DFT results

formula & symmetry & case & functional & remark & result & experiment \\
\hline
Sr2TlInBr2Cl4 & P1 & - & r2SCAN meta-GGA & - & largest normal-mode wavenumber at the simulation cell's Brillouin-zone center 222.9 cm⁻¹; mixing energy relative to Sr$_{2}$TlInBr$_{6}$ and Sr$_{2}$TlInCl$_{6}$ in the R3 structure -0.145 meV/atom & - \\
Cd$_{2}$S$_{3}$Sn$_{2}$Te & Amm2 & - & DFT-LDA & doubtful: it includes the strain energy of another functional's geometry & E$_{f}$ -0.28 eV/atom & - \\
MoNiAl2 & P4/mmm & - & HSE06 hybrid DFT & doubtful: differences from other cells or methods may come from unequal k-meshes, smearings or other settings & C$_{44}$ 108.3 GPa & - \\
scandium zinc hafnium oxide Sc$_{2}$ZnHfO$_{6}$ & R3 & - & HSE06 hybrid DFT & - & CBM effective mass 1.35 mₑ & - \\
Al3PAs2 & Imm2 & - & GFN1-xTB (tight binding) & - & G$_{VRH}$ 31.75 GPa; VRH Young's modulus 82.49 GPa; Poisson's ratio ν$_{H}$ in the Hill approximation 0.299; hardness (Vickers, empirical estimate) 4.795 GPa; longitudinal sound speed in the polycrystalline material 5.733 km s⁻¹; shear sound speed (polycrystalline) 3.070 km s⁻¹ & - \\
strontium magnesium sulfide SrMg$_{3}$S$_{4}$ & P4/mmm & - & HSE06 hybrid DFT & - & volume 20.4 A^3/atom & - \\
AuCu4In & F-43m & - & HSE06 hybrid DFT & - & volume 14.5 A^3/atom & - \\
Mg$_{2}$Se$_{4}$Si & Fd-3m & at 1.5 GPa & PBEsol+U & doubtful: the gap is so narrow that the bands may be crossed or inverted & theoretical minimum direct band gap 0.126 eV & - \\
strontium gold germanide SrAuGe$_{3}$ & I4mm & - & SOGGA & without LO-TO splitting & top zone-centre optical mode 217 cm⁻¹ & - \\
gallium aluminum nitride Ga$_{2}$Al$_{3}$N$_{5}$ & I4/mmm & - & r2SCAN meta-GGA & - & theoretical minimum direct band gap 3.498 eV & Ga2Al3N5 (alloy, P63mc): band gap = 5.0 eV (film, 10 K, band-edge photoluminescence peak) \\
In$_{3}$RhGa$_{2}$ intermetallic & Immm & lattice fixed to that of Mg$_{3}$RhGa$_{2}$ & HSE06 hybrid DFT & doubtful: it relaxed to a cell whose proportions differ from the given one's by over 8% & lowest zone-centre optic mode frequency (negative when imaginary) 55.03 cm⁻¹ & - \\
Zr$_{2}$V$_{3}$Mn intermetallic & R-3m & - & MS0 & - & volume 15.7 A^3/atom & - \\
ZrCr$_{2}$Mn intermetallic & F-43m & - & BEEF-vdW & - & bulk modulus B 188 GPa & - \\
Pt$_{2}$S$_{3}$Se$_{3}$Ti & P3m1 & - & r2SCAN+D3(BJ) & without LO-TO splitting & top zone-centre optical mode 338 cm⁻¹ & - \\
hafnium selenide HfSe$_{3}$ & P2$_{1}$/m & under biaxial strain of -1% in the (001) plane & HISS & - & theoretical minimum direct band gap 1.500 eV & - \\
barium lanthanum silver fluoride Ba$_{2}$LaAgF$_{8}$ & I4/mmm & - & TASK & - & CBM effective mass 0.95 mₑ & - \\
Mn2CoSn & F-43m & -1.2% uniaxial strain along [111] & DFT (PBEsol) & doubtful & density of states within about 0.2 eV of the Fermi energy 1.045 states/eV per atom; Fermi-surface average of v$_{F}$ 1.033 10⁵ m/s; spin polarization near the Fermi level 86.95 %; largest on-site spin moment 2.934 μ_B; E$_{strain}$ 1.389 meV/atom; σ (uniaxial, tension positive) -3.159 GPa & - \\
In3Al2AsSb4 & R3m & - & optB88-vdW & - & volume 32.8 A^3/atom & - \\
barium radium lead fluoride BaRa$_{2}$PbF$_{8}$ & P4/mmm & - & HSE06 hybrid DFT & - & density ρ 6.487 g cm⁻³; average distance from each atom to its closest neighbor 2.653 Å; length of lattice vector a 6.229 Å; c-axis lattice parameter 6.257 Å; mean nearest-neighbour (NN) distance of radium for a coordination number of 8 2.743 Å; mean nearest-neighbour (NN) distance of lead for a coordination number of 8 2.629 Å & - \\
tin silicide SnSi$_{2}$ & Imma & at 0.5 GPa & PET-OMAD-S (machine-learned potential) & - & volume 23.9 A^3/atom & - \\
LuAu$_{4}$Sn intermetallic & P6/mmm & - & DFT (PBEsol) & - & density of states within about 0.2 eV of the Fermi energy 0.401 states/eV per atom; G$_{VRH}$ 14.68 GPa; VRH Young's modulus 42.19 GPa; C$_{11}$ 163.8 GPa; C$_{12}$ 147.4 GPa; C$_{13}$ 76.33 GPa & - \\
Sc$_{6}$Co$_{3}$RuNi$_{2}$ intermetallic & I4mm & - & r2SCAN meta-GGA & - & total magnetic moment per atom 0.10 Bohr magnetons per atom & - \\
CoPdNi$_{2}$ intermetallic & R3m & under biaxial strain of -1.2% in the (0001) plane & DFT-LDA & - & total magnetic moment per atom 0.81 Bohr magnetons per atom & - \\
titanium cobalt germanide TiCoGe & P-62m & under biaxial strain of +2.4% in the (0001) plane & DFT (PBEsol) & doubtful: the average over energy may be far from the value at the Fermi level itself, and can even change the other way & density of states within about 0.2 eV of the Fermi energy 0.833 states/eV per atom & - \\
Ti3Ru & Pm-3n & - & DFT-LDA & without LO-TO splitting & top zone-centre optical mode 324 cm⁻¹ & - \\
Re3Al2Si4 & C2 & - & r2SCAN meta-GGA & - & density of states within about 0.2 eV of the Fermi energy 0.279 states/eV per atom & - \\
C$_{2}$Hf$_{3}$S$_{2}$Sc & P3m1 & - & r2SCAN meta-GGA & - & E$_{f}$ -1.55 eV/atom & - \\
Ge$_{5}$SSe$_{3}$Te & R3m & under biaxial strain of +1% in the (0001) plane & HSEsol & - & theoretical minimum direct band gap 0.639 eV & - \\
SeTe$_{3}$Zn$_{4}$ & Pmm2 & - & r2SCAN meta-GGA & - & volume 27.0 A^3/atom & - \\
tetragonal SiS2 & I-42d & +2.25% uniaxial strain along [110], other dimensions held & DFT (PBEsol) & - & E$_{strain}$ 1.335 meV/atom; σ (uniaxial, tension positive) 0.870 GPa & - \\
AlCdSbSe & R3m & - & MACE-MPA-0+D3(BJ) (machine-learned potential) & without LO-TO splitting & top zone-centre optical mode 321 cm⁻¹ & - \\
MgO2 & Pa-3 & - & HSE06 hybrid DFT & - & theoretical band gap E$_{g}$ 6.56 eV & MgO2 (Pa-3): optical gap = 4.41 eV (nanostructure, UV-Vis absorption) \\